First-principles data

Compound & Space group & Case & Theory & Atomic volume [Å3/atom] & measured \\
\hline
WTiO4 & Cmmm & at 2 GPa & PET-OMAD-S (machine-learned potential) & 10.7 & - \\
Ru$_2$Co$_2$PdSi$_{10}$ & R3m & - & DFT (r2SCAN) & 14.0 & - \\
ordered Ga$_{0.5}$Al$_{0.5}$As$_{0.5}$Sb$_{0.5}$ & R3m & - & WC & 26.0 & - \\
ordered Ga$_{0.75}$Al$_{0.25}$As$_{0.25}$P$_{0.5}$Sb$_{0.25}$ & Pmm2 & - & GFN1-xTB (tight binding) & 23.7 & - \\
TaNbO$_5$ & P2$_1$/m & - & PET-OMAD-S (machine-learned potential) & 13.8 & - \\
Cs$_2$SiBrI$_5$ & I4mm & - & DFT (r2SCAN) & 42.2 & - \\
ordered Hg$_{0.5}$Zn$_{0.5}$Te & P$\bar{4}$m2 & -3% (110) biaxial strain & PET-OMat-S (machine-learned potential) & 32.2 & - \\
Au$_2$WS$_4$ & P$\bar{4}$2m & uniaxial [110] strain of -3% & PBE+D3(BJ) & 23.8 & - \\
RuCuAl$_2$ & Amm2 & -3% (001) biaxial strain & PET-OMat-S (machine-learned potential) & 13.2 & - \\
BaCd2P2 & P-3m1 & - & DFT (LDA) & 24.0 & - \\
CsCl-type RuSi & Pm$\bar{3}$m & - & DFT (LDA) & 12.1 & - \\
SiO$_2$ & C2 & +1% (001) biaxial strain & PET-OMAD-S (machine-learned potential) & 17.5 & unstrained SiO2 (P3221): volume = 13.03 Å³/atom (diffraction) \\
ordered Ba$_{0.5}$Ca$_{0.5}$F$_2$ & R$\bar{3}$m & - & DFT (r2SCAN) & 16.8 & - \\
MgCdZnO$_3$ & Cm & - & MACE-MPA-0 (machine-learned potential) & 13.8 & - \\
B19′ NiTi & - & -4.5% (010) biaxial strain & DFT (PBE) & 13.3 & unstrained NiTi (P21/m): volume = 13.70 Å³/atom (diffraction) \\
TaNb$_3$CP$_3$ & R3m & - & DFT (PBE) & 15.0 & - \\
BaCaTi2O6 & Fm-3m & - & PET-OMat-S+D3(BJ) (machine-learned potential) & 12.2 & - \\
Ni$_3$Sn$_2$Bi$_2$ & Cm & at p = 9 GPa & DFT (PBE) & 18.5 & - \\
anti-CdCl2-type Cs$_2$O & R$\bar{3}$m & at p = 1.5 GPa & DFT (r2SCAN) & 30.9 & Cs2O (R-3m) at ambient pressure: volume = 33.10 Å³/atom (diffraction) \\
Mg$_2$Ag$_3$In$_3$ & P$\bar{6}$m2 & +1.2% (0001) biaxial strain & DFT (LDA) & 19.2 & - \\
In & R$\bar{3}$m & - & DFT (PBEsol) & 25.7 & In (I4/mmm): volume = 26.02 Å³/atom (diffraction) \\
Zn$_2$CrGe$_2$ & Imm2 & - & DFT (PBEsol) & 16.1 & - \\
Ca$_3$TiCP$_2$ & P$\bar{6}$m2 & - & SevenNet-l3i5 (machine-learned potential) & 21.8 & - \\
ordered HfS$_{0.25}$Se$_{1.5}$Te$_{0.25}$ & P3m1 & uniaxial [1$\bar{1}$00] strain of +1.5% & PBE+D3(BJ) & 24.6 & - \\